Ge3Si (P3m1) was studied in Tersoff (force field), where its V/N equals 21.9 Å3/atom.
zincblende BeSe was studied in LDA, where its V/N equals 16.5 Å3/atom.
TaW (P4/nmm) (superlattice with a 4 + 4 repeat) was studied in LDA, where its V/N equals 16.2 Å3/atom.
ω-Ti (under 3 GPa) was studied in PET-OMAD-S (machine-learned potential), where its V/N equals 16.0 Å3/atom. In the lab, Ti (P63/mmc) at ambient pressure shows a volume of 17.66 Å³/atom (diffraction).